Computed values

In2 S1 Se1 Te1 in R3m, #160
functional: PBE+D3(BJ)
DOS near E_F (about ±0.2 eV): 0.209 states/eV per atom

Pb2 S2 Se1 Zn1 in I-4m2, #119
functional: PET-OMAD-S (machine-learned potential)
remark: without LO-TO splitting
highest Γ-point phonon frequency: 276 cm⁻¹

beta-quartz silicon(IV) oxide, (10-10) in-plane biaxial strain of +1.6%
functional: MACE-MPA-0 (machine-learned potential)
cell volume per atom: 14.2 Å3/atom
observed: unstrained SiO2 (P6222): volume = 13.23 Å³/atom (diffraction)

Na3 Nb2 O9 Ta1 in P-3m1, #164, (0001) in-plane biaxial strain of +3%
functional: PBE
ε_⊥ (normal to the (0001) plane): -2.644 %

C2 Cd1 Ti2 in P4mm, #99, at p = 10 GPa
functional: PBE
DOS near E_F (about ±0.2 eV): 0.338 states/eV per atom

LuInGa2O6 in R3
functional: PBEsol
remark: doubtful
reciprocal of the direction-averaged inverse hole effective mass: 2.598 m_e

ordered Sr0.5Ca0.5TiO3 in I-42m, #121, uniaxial [110] strain of +1%
functional: TPSS
theoretical direct band gap: 2.242 eV

ordered Zr0.25Ti0.75O2 in P-4m2, #115
functional: PET-OMAD-S (machine-learned potential)
cell volume per atom: 12.0 Å3/atom

Co1 Hf2 Ni1 Si2 in R3m, #160, uniaxial [0001] strain of +0.5%
functional: PET-OMat-S (machine-learned potential)
cell volume per atom: 16.1 Å3/atom

galena (PbS) in Fm-3m, at 1.5 GPa
functional: rSCAN
theoretical E_gap: 0.56 eV
observed: PbS (Fm-3m) at ambient pressure: band gap = 0.41 eV (powder, diffuse reflectance)

Al2 Co2 Ti1 W1 in Pm, #6
functional: AM05
DOS near E_F (about ±0.4 eV): 1.062 states/eV per atom

Ba2LaNbO6 in C2/m, -1.6% biaxial strain in the (010) plane
functional: HSE03
theoretical E_gap: 4.34 eV

YInTe2Cl2, sheet, +4.8% biaxial strain in its plane
functional: revPBE
average electron effective mass: 0.59 m_e

α-molybdenum digermanide
functional: PBEsol
DOS near E_F (about ±0.4 eV): 0.149 states/eV per atom

ordered In0.5Al0.5N in R-3m, #166
functional: HSE06@PBE
theoretical E_gap: 3.04 eV
observed: In0.5Al0.5N (alloy, wurtzite, P63mc): optical gap = 2.56 eV (film, sputtered on sapphire, degenerate n-type 10^20-10^21 cm-3, Burstein-Moss shifted)

Zr4Nb2CN5 in Pm, +1% biaxial strain in the (100) plane
functional: PBEsol
cell volume per atom: 11.6 Å3/atom

Si5CGe4 in R3m, +2% uniaxial strain along [1-100]
functional: PBEsol
cell volume per atom: 19.2 Å3/atom

NaLiTaNbO6 in R3
functional: LDA
theoretical direct band gap: 3.271 eV

Fe1 Ge1 Mn1 in P6_3/mmc, #194
functional: CHGNet 0.3.0 (machine-learned potential)
cell volume per atom: 12.4 Å3/atom

As1 Cu1 F3 Li4 in P6/mmm, #191
functional: PBEsol
formation energy: -1.65 eV per atom

Al1 As2 B1 in P3m1, #156
functional: SevenNet-l3i5 (machine-learned potential)
cell volume per atom: 18.9 Å3/atom

ordered ZnS0.5Se0.5 in R3m, #160
functional: r²SCAN
lattice parameter a: 3.905 angstrom
c-axis lattice parameter: 38.40 angstrom
theoretical density: 4.751 g/cm3
average distance from each atom to its closest neighbor: 2.364 angstrom

Cr3 Ga1 P1 in Pm-3m, #221
functional: PBEsol
elastic modulus C44: 12.53 GPa
largest atomic spin magnetic moment: 1.999 μ_B
polycrystalline Poisson's ratio ν (Hill average): 0.331

Cd2SSe in R-3m
functional: PBEsol
formation energy: -0.49 eV per atom

Ag2Se in P21/c
functional: PET-OMat-S (machine-learned potential)
cell volume per atom: 21.8 Å3/atom
observed: Ag2Se (P212121): volume = 19.86 Å³/atom (290 K, diffraction)

ordered Hg0.5Zn0.5S in P6_3mc, #186
functional: MACE-MPA-0+D3(BJ) (machine-learned potential)
elastic modulus C44: 16.68 GPa
polycrystalline Poisson's ratio ν (Hill average): 0.361
polycrystalline longitudinal elastic wave velocity v_l: 3.910 km/s
transverse wave speed c_T in a polycrystalline solid: 1.826 km/s
Debye temperature (elastic): 216.6 K

L12 Fe3Ni in Pm-3m, #221, [001] axis strained by +1%, remaining dimensions unchanged
functional: WC
magnetization M: 1.47 Bohr magnetons per atom

α-dilithium oxide, at p = 3 GPa
functional: PBE
average electron effective mass: 0.52 m_e

Ge1 Ru1 in P6_3/mmc, #194, initial structure: wurtzite
functional: PBEsol
ΔE relative to P213: 607.3 meV atom⁻¹

Al2 Nb1 O6 Sr1 in P4/mmm, #123
functional: PBE
theoretical E_gap: 0.00 eV

HfZr2Ni3 in Amm2, +2.4% uniaxial strain along [100]
functional: PBE
cell volume per atom: 16.7 Å3/atom

As3 Nb5 P3 Ta1 in Cm, #8, shear strain of +3.6% between the [010] and [001] directions
functional: RPBE
DOS near E_F (about ±0.4 eV): 0.285 states/eV per atom